Simulation summary

NaScTe2 (space group R3m) by B1WC => theoretical band gap Eg 1.69 eV; vs measured: NaScTe2 (R-3m): band gap = 1.2 eV (powder, optical absorption)
SrCdO2 (space group P3121), on the lattice of SrZnO2 by vdW-DF3-opt2 => theoretical band gap Eg 1.82 eV
Si3Se4 (space group Pbam), +1.6% uniaxial strain along [010] by HSE => theoretical band gap Eg 0.00 eV
Sr2Ge (space group Fm-3m), -1% uniaxial strain along [111] by HSE => theoretical band gap Eg 0.74 eV